rhombohedral ordered Mg₀.₂Cd₀.₄Zn₀.₄Te in R3m, #160, (112̄0) slab, slab thickness = 8.9 Å
functional: r2SCAN
E_vac − E_VBM: 5.63 eV

orthorhombic Al1 As1 Ga2 Sb2 in Imm2, #44, As_Sb⁰ defect (next to 4 Ga), 30-atom simulation cell, with respect to the elemental phases
functional: PBEsol
defect formation energy: -0.34 eV

CoRhAl4 in R-3m
functional: WC
remark: doubtful: it includes the strain energy of another functional's geometry
E_f: -0.49 eV per atom

tetragonal SrTiO3 in I4/mcm
functional: LDA
V/N: 11.4 Å3/atom
measured: volume = 11.84 Å³/atom (diffraction)